La2Hf2O5Se2 in I4/mmm, at a pressure of 4 GPa by PBE0 => computed electronic band gap 3.37 eV
Li3CuC2O6 in C2/m, at a pressure of 12 GPa by r2SCAN0 => computed electronic band gap 4.16 eV
ZrCuSiAs-type LaMnAsO, at a pressure of 4 GPa by LDA => computed electronic band gap 0.50 eV; vs expt.: LaMnAsO (ZrCuSiAs type, P4/nmm) at ambient pressure: band gap 1.1 eV (approximate value)
PtNiSi in P3m1 by vdW-DF2 => computed electronic band gap 0.00 eV; vs expt.: PtNiSi (P-62m): band gap 0 eV (metallic, no gap)
stishovite (SiO2) in P42/mnm, -1.2% uniaxial strain along [110] by HSE06@PBE => computed electronic band gap 7.26 eV; vs expt.: unstrained SiO2 (P42/mnm): optical gap 8.75 eV (single crystal, 290 K, optical absorption threshold)
InB2N3, sheet, +3% uniaxial strain in its plane, at right angles to a shortest lattice vector by HSE06 => computed electronic band gap 4.28 eV
Fe2CoNi in P-6m2, biaxial ε∥ = -1%, (11-20) plane by PBEsol => computed electronic band gap 0.00 eV
Ca2SnO4 in Pbam, -1.5% uniaxial deformation along [001] by HSE06@PBE => computed electronic band gap 4.40 eV; vs expt.: unstrained Ca2SnO4 (Pbam): band gap 5.05 eV
wurtzite AlSb in P63mc by GW (G₀W₀@PBE) => computed electronic band gap 1.64 eV; vs expt.: AlSb (zincblende, F-43m): band gap 1.6 eV (0 K)
InPbAsI2 in P-6m2, on the lattice of YPbAsI2 by r2SCAN+rVV10 => computed electronic band gap 0.00 eV
NaAuO2 in C2/m by HSE06 => computed electronic band gap 2.93 eV
Sr2Hg4TlIn in R-3m by PBE+D3 => computed electronic band gap 0.00 eV